Simulation summary

| crystal | space group | case | method | V/N [Å³ per atom] | observed |
|---|---|---|---|---|---|
| CaAu2P | No. 8 | - | DFT-PBEsol | 21.2 | - |
| SrCaO2 | No. 123 | 3 + 3 superlattice | PET-MAD-S 1.6 (machine-learned potential) | 15.6 | - |
| Zr3MoRu2Si3 | No. 38 | - | hybrid DFT (HSE06) | 15.9 | - |
| MoS3 | No. 74 | - | DFT (r2SCAN) | 19.3 | - |
| MoB3 | No. 166 | +2.4% biaxial strain in the (0001) plane | DFT-PBEsol | 9.3 | - |
| cubic perovskite MgTlF3 | - | - | r²SCAN+SOC | 13.6 | - |
| Sn2Ge2STe2Se | No. 6 | - | vdW-DF2 | 33.7 | - |
| cubic perovskite BaMoO3 | No. 221 | - | DFT-PBEsol | 12.9 | - |
| Hf2Mo | I4/mmm | - | DFT (LDA) | 18.5 | - |
| Heusler TiPd2Sn | Fm-3m | - | DFT (r2SCAN) | 16.6 | - |
| zinc-blende BeTe | - | +1.2% biaxial strain in the (110) plane | DFT-PBEsol | 22.4 | - |
| ZnCdO2 | No. 187 | - | OFR2 | 13.6 | - |
| In2SnBi2 | No. 12 | +0.5% biaxial strain in the (100) plane | hybrid DFT (HSE06) | 29.5 | - |
| Mg2AsP3 | No. 5 | - | DFT-PBEsol | 21.7 | - |
| InNbO4 | No. 30 | - | SevenNet-l3i5 (machine-learned potential) | 12.7 | InNbO4 (P2/c): volume 11.96 Å³/atom (diffraction) |
| GeSiC2 | No. 187 | -0.5% uniaxial strain along [11-20] | r²SCAN+rVV10 | 15.1 | - |
| Fr3CsAt4 | No. 229 | - | DFT (r2SCAN) | 54.5 | - |
| Li2SiS3 | No. 36 | at 8 GPa | DFT-PBEsol | 16.6 | - |
| KNaPH | No. 156 | - | DFT-PBEsol | 22.2 | - |
| Cs4Cu3Ag | Pmm2 | -1% biaxial strain in the (001) plane | HISS | 43.2 | - |
| ScPt6Cu | No. 123 | - | hybrid DFT (HSE06) | 15.0 | - |
| ScGaN2 | P4mm | - | DFT-PBEsol | 10.4 | - |
| NiAuTe | F-43m | - | MACE-MPA-0 (machine-learned potential) | 19.4 | - |
| Ti5Fe | P4/mmm | - | HSE12s | 15.8 | - |
| Mo6RuAg | Pm-3 | - | PET-OMat-S (machine-learned potential) | 15.7 | - |
| LaAlSn | No. 187 | - | DFT (r2SCAN) | 26.8 | - |
| Pt3Rh | No. 221 | - | DFT (r2SCAN) | 14.9 | - |
| Ag8In3Sn | No. 44 | - | DFT (r2SCAN) | 19.2 | - |
| InYO2 | P63/mmc | - | DFT (r2SCAN) | 16.7 | - |
| orthorhombic SnSe | No. 62 | - | optB88-vdW | 28.6 | SnSe (Fm-3m): volume 27.27 Å³/atom (diffraction) |
| TiCr2 | Fd-3m | - | hybrid DFT (HSE06) | 13.0 | TiCr2 (P63/mmc): volume 14.05 Å³/atom (diffraction) |
| ZrGeO4 | No. 65 | +3% biaxial strain in the (001) plane | rigid-ion Morse (force field) | 11.5 | unstrained ZrGeO4 (I41/a): volume 10.41 Å³/atom (diffraction) |